Within SCAN, Ni3Pd [Pmmn] is found to have a net magnetic moment of 0.70 μB/atom. In experiments on Ni0.75Pd0.25 (alloy, Fm-3m), the saturation moment per atom is 0.59 μB.

Rb2MoCl6 [Fm-3m] was studied in r2SCAN, where its formation energy equals -1.72 eV/atom. In the lab, it shows a formation enthalpy of -1479 kJ/mol (single crystal, 298 K).

polar orthorhombic zirconia ([010] axis strained uniaxially by -1.5%) was studied in PBE, where its volume equals 11.5 Å³/atom. In the lab, unstrained ZrO2 (Pca21) shows a volume of 11.28 Å³/atom (diffraction).

RuNiAg2 [R3m] was studied in r2SCAN (remark: doubtful: it includes the strain energy of another functional's geometry), where its formation energy equals 0.29 eV/atom.

Within LDA, CdSc2S4 [I-4] is found to have a density of 3.200 g/cm³, a mean distance to the nearest neighbour of 2.426 Å, a lattice constant a of 5.544 Å, a lattice constant c of 11.16 Å and a mean distance from the Sc site to its 4 nearest neighbours of 2.414 Å.

LiMg [P-6m2] (-1.5% biaxial strain in the (10-10) plane) was studied in PBE (remark: without LO-TO splitting), where its highest zone-center phonon frequency equals 320 cm-1.

Within PET-OMAD-S+D3(BJ) (machine-learned potential), ScB5N6 [P-62m] is found to have a lowest optical phonon at the zone centre (negative if imaginary) of -302.1 cm⁻¹.

Within vdW-DF-cx, K2ReF4Cl2 [P4/mmm] is found to have a spin polarisation near the Fermi level of -5.88 % and a largest spin moment on one atom of 2.866 μB.

Within SevenNet-l3i5 (machine-learned potential), CoNiTe2 [P-3m1] ([0001] axis strained uniaxially by -2%) is found to have a lowest optical phonon at the zone centre (negative if imaginary) of -38.43 cm⁻¹.

Within PBEsol, ZrNbN2 [P4/mmm] is found to have a formation energy of -1.57 eV/atom.

SnCdO2 [P4mm] was studied in HSE06@PBE, where its calculated band gap equals 1.17 eV.

Within LAK, Ge2SiC [P3m1] is found to have a density of states within about 0.2 eV of the Fermi level of 0.217 states/eV per atom.

Ni6SbS2 [I4mm] was studied in LDA, where its formation energy equals -0.32 eV/atom.

Within RPBE, α-tin (at 3 GPa) is found to have a volume of 35.2 Å³/atom. Experimentally, Sn (Fd-3m) at ambient pressure has a volume of 34.19 Å³/atom (diffraction).

Within PET-OMat-S (machine-learned potential), TlGeI3 [R3m] (remark: without LO-TO splitting) is found to have a highest zone-center phonon frequency of 146 cm-1.

Within PBE, HgZnSe2 [P3m1] (-1% biaxial strain in the (0001) plane) is found to have a volume of 26.7 Å³/atom.